DFT results

We ran r2SCAN+rVV10 on Cd3ZnS4 in I-42m and found that its lattice thermal conductivity in its best direction at 300 K by the Boltzmann equation in r2SCAN is 8.29 W/(m K).
When alpha-Bi2O3 in P21/c is calculated with r2SCAN+rVV10, the lattice thermal conductivity in its best direction at 300 K by the Boltzmann equation in r2SCAN is 2.55 W/(m K).
We ran r2SCAN+rVV10 on GaSiAs in Imm2 and found that its lattice thermal conductivity in its best direction at 300 K by the Boltzmann equation in r2SCAN is 40.01 W/(m K).
We ran r²SCAN on Ga2SeSi in I-42d and found that its lattice thermal conductivity in its best direction at 300 K by the Boltzmann equation in r2SCAN is 11.83 W/(m K).
We ran r²SCAN on Al2GaN3 in Cm and found that its lattice thermal conductivity in its best direction at 300 K by the Boltzmann equation in r2SCAN is 156.03 W/(m K).
We ran r²SCAN on As4Fe in C222_1 and found that its lattice thermal conductivity in its best direction at 300 K by the Boltzmann equation in r2SCAN is 12.85 W/(m K).
When GeInTe3 in R-3 (temperature: 300) is calculated with r2SCAN+rVV10, the lattice thermal conductivity in its best direction at 300 K by the Boltzmann equation in r2SCAN is 2.31 W/(m K), the mean lattice thermal conductivity with one isotope of each element at 300 K by the Boltzmann equation in r2SCAN is 1.80 W/(m K), the share of the heat-carrying phonons' scattering that is by four-phonon collisions at 300 K by the Boltzmann equation in r2SCAN is 6.3 %, the free path beyond which half of the heat is carried at 300 K by the Boltzmann equation in r2SCAN is 38.0 nm, the lattice thermal conductivity along a at 300 K by the Boltzmann equation in r2SCAN is 2.31 W/(m K) and the lattice thermal conductivity along b at 300 K by the Boltzmann equation in r2SCAN is 2.31 W/(m K). When it is measured, the thermal conductivity is 0.75 W/(m K) (polycrystal, 95% dense, 295 K, laser flash).
We ran r2SCAN+rVV10 on AgCdInSe3 in Cm and found that its lattice thermal conductivity in its best direction at 300 K by the Boltzmann equation in r2SCAN is 1.02 W/(m K).
When ordered Sr0.25Ca0.75O in C2/m (temperature: 300) is calculated with r²SCAN, the lattice thermal conductivity in its best direction at 300 K by the Boltzmann equation in r2SCAN is 9.83 W/(m K), the mean lattice thermal conductivity with one isotope of each element at 300 K by the Boltzmann equation in r2SCAN is 7.89 W/(m K), the share of the heat-carrying phonons' scattering that is by four-phonon collisions at 300 K by the Boltzmann equation in r2SCAN is 7.2 %, the free path beyond which half of the heat is carried at 300 K by the Boltzmann equation in r2SCAN is 33.0 nm, the lattice thermal conductivity along a at 300 K by the Boltzmann equation in r2SCAN is 7.27 W/(m K) and the lattice thermal conductivity along b at 300 K by the Boltzmann equation in r2SCAN is 9.83 W/(m K).
We ran r²SCAN on wurtzite-derived Mg2N3Sb and found that its lattice thermal conductivity in its best direction at 300 K by the Boltzmann equation in r2SCAN is 47.84 W/(m K).
When CaHfO3 in Cmcm is calculated with r²SCAN, the lattice thermal conductivity in its best direction at 300 K by the Boltzmann equation in r2SCAN is 13.77 W/(m K).
When CeO4Sr2 in Pbam is calculated with r²SCAN, the lattice thermal conductivity in its best direction at 300 K by the Boltzmann equation in r2SCAN is 8.08 W/(m K).
We ran r²SCAN on Ga2GeS in I-42d and found that its lattice thermal conductivity in its best direction at 300 K by the Boltzmann equation in r2SCAN is 9.36 W/(m K).
We ran r2SCAN+rVV10 on In2S5Zn2 in R3m and found that its lattice thermal conductivity in its best direction at 300 K by the Boltzmann equation in r2SCAN is 4.25 W/(m K).
We ran r2SCAN+rVV10 on AsB2P in I-42d and found that its lattice thermal conductivity in its best direction at 300 K by the Boltzmann equation in r2SCAN is 269.00 W/(m K).
We ran r²SCAN on Cd2S3Zn in Imm2 and found that its lattice thermal conductivity in its best direction at 300 K by the Boltzmann equation in r2SCAN is 11.02 W/(m K).